First-principles data

gold(I) chloride (I41/amd, No. 141), biaxially strained by -1.5% in the (001) plane | r²SCAN (remark: doubtful) | mean distance to the nearest neighbour 2.308 Å | shortest distance from Au to its first shell of neighbours 2.308 Å | longest distance from Au to its first shell of neighbours 2.308 Å
lithium peroxide (P-62m, No. 189) | M11 | calculated smallest direct gap 10.98 eV; vs expt.: LiO (P63/mmc): optical gap 3.0 eV (powder, 295 K, UV/Vis diffuse reflectance)